First-principles data

[r2SCAN] BaSrZr2O6 in Pmm2, +1.5% biaxial strain in the (001) plane: a-axis length = 4.238 angstrom, b-axis length = 8.475 angstrom, cell parameter along the c axis = 4.146 angstrom, crystallographic density Dx = 5.612 g/cm³, nearest-neighbor distance averaged over all atoms = 2.257 angstrom, maximum first-shell bond length around oxygen = 2.149 angstrom
[PBE] GeSi2 in I-4m2, [001] axis strained uniaxially by -1%: a-axis length = 3.940 angstrom, cell parameter along the c axis = 16.46 angstrom, crystallographic density Dx = 3.347 g/cm³, nearest-neighbor distance averaged over all atoms = 2.394 angstrom, min. Si–1NN distance = 2.377 angstrom, maximum first-shell bond length around silicon = 2.415 angstrom
[rev-vdW-DF2] NbWSe2Te2 in P3m1, -3% isotropic strain within the (0001) plane: a-axis length = 3.379 angstrom, cell parameter along the c axis = 13.71 angstrom, crystallographic density Dx = 8.453 g/cm³, nearest-neighbor distance averaged over all atoms = 2.627 angstrom, min. W–1NN distance = 2.550 angstrom, maximum first-shell bond length around tungsten = 2.725 angstrom
[PBE+U] La2NiO4 in Cmce: a-axis length = 5.508 angstrom, b-axis length = 12.44 angstrom, cell parameter along the c axis = 5.679 angstrom [experimental value: a = 5.45, b = 12.512, c = 5.527 Å (diffraction, on the paper's own axes)]
[PBE] SiO2 in Cc: a-axis length = 5.116 angstrom, b-axis length = 8.799 angstrom, cell parameter along the c axis = 8.429 angstrom, crystallographic density Dx = 2.104 g/cm³, nearest-neighbor distance averaged over all atoms = 1.621 angstrom, conventional unit cell angle β = 91.36 deg [experimental value: a = 18.49, b = 4.991 Å (single crystal, single-crystal X-ray diffraction, on the paper's own axes), density 2.26 g/cm³ (low tridymite (monoclinic))]
[r2SCAN] Ta3W2C5 in R-3m, P = 4 GPa: a-axis length = 3.119 angstrom, cell parameter along the c axis = 38.23 angstrom, crystallographic density Dx = 15.01 g/cm³, nearest-neighbor distance averaged over all atoms = 2.195 angstrom, min. Ta–1NN distance = 2.212 angstrom, maximum first-shell bond length around tantalum = 2.223 angstrom
[PBEsol] ordered Cd0.8Zn0.2O in R-3m, +0.8% isotropic strain within the (0001) plane: a-axis length = 3.286 angstrom, cell parameter along the c axis = 39.94 angstrom, crystallographic density Dx = 7.940 g/cm³, nearest-neighbor distance averaged over all atoms = 2.301 angstrom, min. Zn–1NN distance = 2.202 angstrom, maximum first-shell bond length around zinc = 2.202 angstrom
[PBEsol] TaNbMo2C2 in P3m1: a-axis length = 3.080 angstrom, cell parameter along the c axis = 9.467 angstrom, crystallographic density Dx = 10.46 g/cm³, nearest-neighbor distance averaged over all atoms = 2.128 angstrom
[PBEsol] WGe2 in I4/mmm, [001] axis strained uniaxially by +1.5%: a-axis length = 3.296 angstrom, cell parameter along the c axis = 8.318 angstrom, crystallographic density Dx = 12.09 g/cm³, nearest-neighbor distance averaged over all atoms = 2.693 angstrom, min. W–1NN distance = 2.693 angstrom, maximum first-shell bond length around tungsten = 2.809 angstrom [experimental value: WGe2 (MoSi2 type, I4/mmm): a = 3.337, c = 8.276 Å (W-rich limit of homogeneity range, quenched from 77 kbar synthesis, X-ray powder diffraction); unstrained WGe2 (MoSi2 type, I4/mmm): density 12.1 g/cm³ (X-ray density, Ge-rich limit of homogeneity range, X-ray powder diffraction)]
[PBEsol] ordered Hf0.5Ti0.5Si2 in Amm2, [100] axis strained uniaxially by -0.75%: a-axis length = 3.576 angstrom, b-axis length = 3.599 angstrom, cell parameter along the c axis = 13.94 angstrom, crystallographic density Dx = 6.269 g/cm³, nearest-neighbor distance averaged over all atoms = 2.519 angstrom, min. Si–1NN distance = 2.399 angstrom
[PBEsol] CuAu-ordered Al0.5Ga0.5N, +2% isotropic strain within the (001) plane: a-axis length = 3.205 angstrom, cell parameter along the c axis = 4.322 angstrom, crystallographic density Dx = 4.665 g/cm³, nearest-neighbor distance averaged over all atoms = 1.920 angstrom, min. Al–1NN distance = 1.906 angstrom, maximum first-shell bond length around aluminum = 1.906 angstrom
[PBE] LiNbO3-type LiTaO3, +2.4% isotropic strain within the (0001) plane: a-axis length = 5.318 angstrom, cell parameter along the c axis = 13.74 angstrom, crystallographic density Dx = 6.982 g/cm³, nearest-neighbor distance averaged over all atoms = 1.978 angstrom, min. Li–1NN distance = 2.151 angstrom, maximum first-shell bond length around lithium = 2.329 angstrom [experimental value: unstrained LiTaO3 (R3c): density 7450 kg/m³ (single crystal, trigonal 3m); unstrained LiTaO3 (rhombohedral R3c): a = 5.154, c = 13.784 Å]
[PBE] AgCu4As3S4 in Pm, P = 8 GPa: a-axis length = 5.050 angstrom, b-axis length = 3.717 angstrom, cell parameter along the c axis = 11.27 angstrom, crystallographic density Dx = 5.658 g/cm³, nearest-neighbor distance averaged over all atoms = 2.256 angstrom, min. S–1NN distance = 2.188 angstrom
[PBEsol] FePb2TaO6 in C2/m: a-axis length = 9.744 angstrom, b-axis length = 5.638 angstrom, cell parameter along the c axis = 5.684 angstrom, crystallographic density Dx = 9.781 g/cm³, nearest-neighbor distance averaged over all atoms = 2.110 angstrom
[PBEsol] Ag4TeO5 in P-1: a-axis length = 6.020 angstrom, b-axis length = 6.247 angstrom, cell parameter along the c axis = 8.438 angstrom, crystallographic density Dx = 7.668 g/cm³, nearest-neighbor distance averaged over all atoms = 2.058 angstrom, min. Ag–1NN distance = 2.076 angstrom
[PBE] η2-AlCu in C2/m, -1.2% biaxial strain in the (100) plane: a-axis length = 12.11 angstrom, b-axis length = 4.052 angstrom, cell parameter along the c axis = 6.843 angstrom, crystallographic density Dx = 5.412 g/cm³, nearest-neighbor distance averaged over all atoms = 2.462 angstrom, min. Al–1NN distance = 2.413 angstrom [experimental value: unstrained AlCu (η, C2/m): density 5.31 g/cm³]
[PBE] Ba2La3Ni3Si4 in P-62m: a-axis length = 8.937 angstrom, cell parameter along the c axis = 4.331 angstrom
[PBE+D3(BJ)] TaW2ReSe8 in P-6m2: a-axis length = 3.330 angstrom, cell parameter along the c axis = 25.13 angstrom, crystallographic density Dx = 9.404 g/cm³, nearest-neighbor distance averaged over all atoms = 2.543 angstrom
[PBEsol] GeSi2N4 in P21/m: a-axis length = 7.766 angstrom, b-axis length = 2.976 angstrom, cell parameter along the c axis = 7.805 angstrom, crystallographic density Dx = 3.916 g/cm³, nearest-neighbor distance averaged over all atoms = 1.754 angstrom, conventional unit cell angle β = 119.6 deg
[PBEsol] B4N3P in Pmm2, [010] axis strained uniaxially by +3.6%: a-axis length = 2.708 angstrom, b-axis length = 5.707 angstrom, cell parameter along the c axis = 3.808 angstrom, crystallographic density Dx = 3.280 g/cm³, nearest-neighbor distance averaged over all atoms = 1.643 angstrom, min. N–1NN distance = 1.584 angstrom
[PBE] ordered PbS0.2Te0.8 in I4/mmm, P = 1 GPa: a-axis length = 4.547 angstrom, cell parameter along the c axis = 32.01 angstrom, crystallographic density Dx = 7.922 g/cm³, nearest-neighbor distance averaged over all atoms = 3.133 angstrom, min. S–1NN distance = 2.962 angstrom, maximum first-shell bond length around sulfur = 3.215 angstrom
[r2SCAN] IrMoO5 in Amm2: a-axis length = 3.762 angstrom, b-axis length = 3.924 angstrom, cell parameter along the c axis = 12.39 angstrom, crystallographic density Dx = 6.687 g/cm³, nearest-neighbor distance averaged over all atoms = 1.886 angstrom, min. O–1NN distance = 1.771 angstrom
[PBEsol] ZrN in I4/mmm, P = 10 GPa: a-axis length = 3.182 angstrom, cell parameter along the c axis = 4.504 angstrom, crystallographic density Dx = 7.662 g/cm³, nearest-neighbor distance averaged over all atoms = 2.250 angstrom, average nearest-neighbor distance at the 6-coordinate Zr site = 2.251 angstrom [experimental value: ZrN (cubic, Fm-3m) at ambient pressure: density 7.3 g/cm³ (293 K)]
[r2SCAN] Hf2TeSeS2, sheet: a-axis length = 6.495 angstrom, b-axis length = 11.29 angstrom, nearest-neighbor distance averaged over all atoms = 2.613 angstrom, out-of-plane distance between the outermost atoms = 3.765 angstrom, min. Se–1NN distance = 2.656 angstrom, maximum first-shell bond length around selenium = 2.681 angstrom
[PBE+D3(BJ)] ReSSe in P-6m2: a-axis length = 3.157 angstrom, cell parameter along the c axis = 12.38 angstrom, crystallographic density Dx = 9.239 g/cm³, nearest-neighbor distance averaged over all atoms = 2.466 angstrom
[r2SCAN] In2BSb3 in P-3m1, +1% isotropic strain within the (11-20) plane: a-axis length = 3.485 angstrom, cell parameter along the c axis = 14.14 angstrom, crystallographic density Dx = 6.817 g/cm³, nearest-neighbor distance averaged over all atoms = 2.896 angstrom, min. In–1NN distance = 3.354 angstrom, maximum first-shell bond length around indium = 3.583 angstrom
[rev-vdW-DF2] C in R-3m, -1% biaxial strain in the (0001) plane: a-axis length = 2.441 angstrom, cell parameter along the c axis = 20.49 angstrom, crystallographic density Dx = 2.264 g/cm³, nearest-neighbor distance averaged over all atoms = 1.409 angstrom, min. C–1NN distance = 1.409 angstrom, maximum first-shell bond length around carbon = 1.409 angstrom [experimental value: unstrained C (phase not stated): density 3.52 g/cm³ (single crystal, 298 K, listed as crystal)]
[r2SCAN] ZrCuSiAs in P4/nmm, +2% isotropic strain within the (001) plane: a-axis length = 3.724 angstrom, cell parameter along the c axis = 9.538 angstrom, crystallographic density Dx = 6.473 g/cm³, nearest-neighbor distance averaged over all atoms = 2.612 angstrom, min. Cu–1NN distance = 2.505 angstrom, maximum first-shell bond length around copper = 2.633 angstrom [experimental value: unstrained ZrCuSiAs (ZrCuSiAs type, P4/nmm): a = 3.674, c = 9.571 Å]
[r2SCAN] HfTi6N7 in C2/m, -2.4% uniaxial strain along [001]: a-axis length = 13.27 angstrom, b-axis length = 3.048 angstrom, cell parameter along the c axis = 7.250 angstrom, crystallographic density Dx = 6.860 g/cm³, nearest-neighbor distance averaged over all atoms = 2.103 angstrom, min. N–1NN distance = 2.068 angstrom
[PBEsol] WN2 in P-6m2, [1-100] axis strained uniaxially by -1%: a-axis length = 2.876 angstrom, cell parameter along the c axis = 3.895 angstrom, crystallographic density Dx = 12.53 g/cm³, nearest-neighbor distance averaged over all atoms = 1.630 angstrom, min. N–1NN distance = 1.408 angstrom, maximum first-shell bond length around nitrogen = 1.408 angstrom [experimental value: unstrained WN2 (phase not stated): density 7.7 g/cm³ (298 K)]
[PBEsol] SnGeSSe3, nanosheet: a-axis length = 3.654 angstrom, b-axis length = 6.322 angstrom, nearest-neighbor distance averaged over all atoms = 2.525 angstrom, out-of-plane distance between the outermost atoms = 3.092 angstrom
[PBEsol] KCuTiN2 in P-4m2, +1% isotropic strain within the (001) plane: a-axis length = 3.595 angstrom, cell parameter along the c axis = 6.116 angstrom, crystallographic density Dx = 3.750 g/cm³, nearest-neighbor distance averaged over all atoms = 2.175 angstrom, min. Cu–1NN distance = 2.021 angstrom, maximum first-shell bond length around copper = 2.021 angstrom